{"compound": "trigonal MgCd5S3Se3", "space_group": "P3m1, No. 156", "method": "r²SCAN", "remark": "without LO-TO splitting", "top optical phonon [cm-1]": 366}
{"compound": "GeS", "system": "sheet, on the lattice of SnS", "method": "LDA", "mean electron mass [m_e]": 0.32}
{"compound": "orthorhombic W-Co-Ag compound W2CoAg", "space_group": "Pmmm, No. 47", "method": "MACE-MPA-0 (machine-learned potential)", "lowest optical phonon at the zone centre (negative if imaginary) [cm⁻¹]": 48.56}
{"compound": "rhombohedral ordered MgSn0.5Ge0.5O3", "space_group": "R3, No. 146", "method": "HSE06", "theoretical smallest direct gap [eV]": 4.764}
{"compound": "orthorhombic Pt-Cu compound PtCu5", "space_group": "Cmmm, No. 65", "system": "uniaxial ε_[001] = +2%, ε⊥ = 0", "method": "LDA", "density of states within about 0.2 eV of the Fermi level [states/eV per atom]": 0.318}
{"compound": "Nb2MoN3", "space_group": "P-6m2", "system": "-3% uniaxial strain along [1-100]", "method": "PBE", "density of states within about 0.4 eV of the Fermi level [states/eV per atom]": 0.363}
{"compound": "trigonal Fe-Pt-Ni compound FePt2Ni", "space_group": "P3m1, No. 156", "method": "PBEsol", "density of states within about 0.2 eV of the Fermi level [states/eV per atom]": 0.956, "mean Fermi velocity [10⁵ m/s]": 3.597, "spin polarisation near the Fermi level [%]": -38.83, "largest spin moment on one atom [μB]": 2.773}
{"compound": "delafossite CuInO2", "space_group": "R-3m", "system": "+0.8% biaxial strain in the (11-20) plane", "method": "PBEsol", "remark": "without LO-TO splitting", "top optical phonon [cm-1]": 642, "experiment": "unstrained CuInO2 (3-layer polytype, R-3m): highest zone-centre phonon 678 cm⁻¹ (powder, Raman)"}
{"compound": "rhombohedral ScSbSeTe2", "space_group": "R3m, No. 160", "method": "PBE+D3(BJ)", "remark": "doubtful", "density of states within about 0.2 eV of the Fermi level [states/eV per atom]": 0.020}
{"compound": "BaSrTi2O6", "space_group": "Fm-3m", "system": "+3% uniaxial strain along [111]", "method": "PBEsol", "volume [Å³/atom]": 12.4}
{"compound": "cubic perovskite lanthanum aluminate", "method": "PBE", "shear modulus (Hill average) [GPa]": 129.3, "Young's modulus (Hill average) [GPa]": 317.1, "energy relative to the Imma structure [meV/atom]": 6.97, "Poisson's ratio (Hill average)": 0.226, "longitudinal speed of sound in a polycrystal [km/s]": 7.544}
{"compound": "rhombohedral ordered ZnS0.5Te0.5", "space_group": "R3m, No. 160", "method": "GLLB-SC", "mean electron mass [m_e]": 0.16}